Within r2SCAN+rVV10, Ga2SrGe2 (space group I4/mmm, no. 139) is found to have an atomic volume of 22.0 Å3/atom. Within r2SCAN+rVV10, SnIn2Pt2Pd (space group Cmmm, no. 65) is found to have an atomic volume of 20.3 Å3/atom. Within r2SCAN+rVV10, Re3Ba5O15Br (space group P63cm, no. 185) is found to have an atomic volume of 16.8 Å3/atom. As measured, it has a volume of 16.90 Å³/atom (diffraction). Sn6NiLu2 (space group Cmmm, no. 65) (no spin) was studied in DFT (r2SCAN), where its atomic volume equals 23.3 Å3/atom. In the lab, Sn6NiLu2 (Cmmm) shows a volume of 23.24 Å³/atom (diffraction). ZnLi4PF3 (space group Cmcm, no. 63) was studied in DFT (r2SCAN), where its atomic volume equals 10.9 Å3/atom. Within DFT (r2SCAN), NiLaH6 (space group R-3m, no. 166) is found to have an atomic volume of 9.0 Å3/atom. Within DFT (r2SCAN), HgRbF3 (space group P21/m, no. 11) is found to have an atomic volume of 24.5 Å3/atom. When HgRbF3 (Pm-3m) is measured, the volume is 17.86 Å³/atom (diffraction). PdSr2H6 (space group Fm-3m, no. 225) (no spin) was studied in DFT (r2SCAN), where its atomic volume equals 12.2 Å3/atom. K2O (space group P-62m) was studied in DFT (r2SCAN), where its atomic volume equals 19.5 Å3/atom. Experimentally, K2O (Fm-3m) has a volume of 22.22 Å³/atom (diffraction). Tl4SiS4 (space group P21/c) was studied in r2SCAN+rVV10, where its atomic volume equals 26.8 Å3/atom. Within DFT (r2SCAN), YSbP4 (space group P21/m, no. 11) is found to have an atomic volume of 22.6 Å3/atom. ScCuBaS3 (space group Cmcm, no. 63) was studied in hybrid DFT (HSE06), where its atomic volume equals 21.4 Å3/atom. Within DFT (r2SCAN), Cs2AlBO8H8 (space group P42/n, no. 86) is found to have an atomic volume of 11.9 Å3/atom. Sn4La2Li (space group Amm2, no. 38) was studied in DFT (r2SCAN), where its atomic volume equals 27.4 Å3/atom. Within DFT (r2SCAN), Th2CsS3 (space group P-3m1, no. 164) is found to have an atomic volume of 28.1 Å3/atom. PdMg2 (space group I4/mcm, no. 140) was studied in DFT (r2SCAN), where its atomic volume equals 18.9 Å3/atom. BiRa4S5 (space group I4/m, no. 87) was studied in DFT (r2SCAN), where its atomic volume equals 34.0 Å3/atom. InSe (space group I4/mcm) was studied in DFT (r2SCAN), where its atomic volume equals 28.3 Å3/atom. Within DFT (r2SCAN), HgNb3S6 (space group P-6m2) is found to have an atomic volume of 21.0 Å3/atom. Within DFT (r2SCAN), SmPt3B (space group P4mm) is found to have an atomic volume of 16.1 Å3/atom. Within DFT (r2SCAN), CaAl2Si2-type BaCd2As2 (space group P-3m1) is found to have an atomic volume of 27.7 Å3/atom. TaNaB2O6 (space group Pmn21, no. 31) was studied in DFT (r2SCAN), where its atomic volume equals 13.2 Å3/atom. Within r2SCAN+rVV10, Mn4Se3S (space group Pm-3m) is found to have an atomic volume of 19.0 Å3/atom. Within r2SCAN+rVV10, Rb4Zr3Se14 (space group C2/c) is found to have an atomic volume of 31.0 Å3/atom. Experiment gives it a volume of 29.84 Å³/atom (153 K, diffraction). Ag2SrGeS4 (space group I-42m, no. 121) was studied in DFT (r2SCAN), where its atomic volume equals 22.6 Å3/atom. Within DFT (r2SCAN), Sn2AlY5 (space group Cmcm, no. 63) is found to have an atomic volume of 28.4 Å3/atom. Within DFT (r2SCAN), KTbCr2O8 (space group P212121) is found to have an atomic volume of 14.7 Å3/atom. PtPd2La (space group P4/mmm, no. 123) was studied in r2SCAN+rVV10, where its atomic volume equals 18.3 Å3/atom. Within DFT (r2SCAN), Pt4SrGe4 (space group I4/m, no. 87) is found to have an atomic volume of 19.7 Å3/atom. Within r2SCAN+rVV10, ScRbSe2 (space group R-3m, no. 166) is found to have an atomic volume of 27.1 Å3/atom. NaInSe2 (space group R-3m) was studied in DFT (r2SCAN), where its atomic volume equals 24.1 Å3/atom. Experiment gives it a volume of 23.79 Å³/atom (diffraction). KZn2As2 (space group I4/mmm) was studied in DFT-PBEsol, where its atomic volume equals 22.5 Å3/atom.